Simulation summary

compound & space group & case & method & cell volume per atom [A^3/atom] & measured \\
\hline
Zr2Te & P4/nmm, No. 129 & - & PBEsol & 23.4 & - \\
Pd5NiTi2 & Cmcm, No. 63 & - & r2SCAN & 14.2 & - \\
Cd2GeTe4 & P-42m, No. 111 & - & r2SCAN+rVV10 & 33.9 & - \\
PdNb2Se6 & Cmc2_1, No. 36 & - & r2SCAN+rVV10 & 22.7 & - \\
Al2Mn & I4/mmm, No. 139 & - & r2SCAN & 14.1 & - \\
Zr15Li24N28 & P3, No. 143 & - & r2SCANh & 10.6 & - \\
Al2RhMn & I4/mmm, No. 139 & - & r2SCAN & 13.6 & - \\
Cu16AgLa15O48 & I4/mmm, No. 139 & - & r2SCAN+U & 11.5 & - \\
Ag2BaSiTe4 & I-42m, No. 121 & - & r2SCAN+rVV10 & 31.6 & - \\
ZnCa4O5 & I4, No. 79 & - & r2SCANh & 13.0 & - \\
In10Cd4CuAg5Li4S24 & P-4, No. 81 & - & r2SCAN+rVV10 & 23.5 & - \\
Rb3Ag11Cd10 & P-6 & - & r2SCAN+rVV10 & 27.6 & - \\
SnTi2Sb3 & Fmm2, No. 42 & - & r2SCAN & 21.7 & - \\
CoSbSe & P2_13, No. 198 & - & r2SCAN+rVV10 & 17.8 & - \\
Cu4AcNd3O12 & Im-3, No. 204 & - & r2SCAN & 11.4 & - \\
CsSc12Ga6Te12 & P-62m & - & r2SCAN+rVV10 & 28.4 & - \\
ScCo7Ga16 & P1 & - & r2SCAN & 15.0 & - \\
SrAs2O4 & P2_1/c, No. 14 & - & HSE06 & 16.4 & - \\
Al2Au6Mn & P-62m, No. 189 & - & r2SCAN & 16.6 & - \\
GaZn3Ni5As & Amm2, No. 38 & no spin & r2SCAN+rVV10 & 12.0 & - \\
Re6Ta16BaSb4 & P4/mmm, No. 123 & - & r2SCAN+rVV10 & 19.5 & - \\
LiF & Pnma & - & r2SCAN & 10.5 & LiF (Fm-3m): volume 8.17 Å³/atom (diffraction) \\
PtCu & P-6m2 & - & PBEsol & 13.4 & - \\
AlInAu2S4 & I-42m, No. 121 & - & r2SCAN+rVV10 & 22.1 & - \\
Sr7Ag7CuHgAs8O32 & P1, No. 1 & - & r2SCANh & 14.9 & - \\
MgBeHfO4 & Pnma & - & r2SCAN & 10.7 & - \\
CrCaB4 & Cmmm, No. 65 & - & r2SCAN & 10.0 & - \\
CrZr30TiO15N33 & P1 & - & r2SCAN & 12.9 & - \\
YCs2Sb4O12F & R-3, No. 148 & - & HSEsol & 16.9 & - \\
Ti4HfN5 & R-3m, No. 166 & - & r2SCAN & 9.9 & - \\
HfBeMgS4 & Pnma, No. 62 & - & r2SCAN & 19.2 & - \\
AlZr2C MAX phase & P6_3/mmc, No. 194 & - & PBEsol & 17.0 & - \\